When Th3N4 (R-3m) is measured, the band gap is 1.7 eV. Th₃N₄ in R-3m was studied in SCAN, where its calculated band gap equals 1.7 eV. When SiC (F-43m) is measured, the bulk modulus is 224 GPa (β (cubic)). 3C-SiC was studied in PBE+D3, where its bulk modulus equals 222 GPa. In the lab, Ru2MnGe (Fm-3m) shows an ordered moment of 3.8 μB (for Mn, neutron diffraction). Within r2SCAN, full-Heusler Ru₂MnGe is found to have a spin moment of Mn of 3.37 μB. Within PBEsol, ScOs₂ in P6₃/mmc is found to have an energy of formation of -0.4 eV/atom.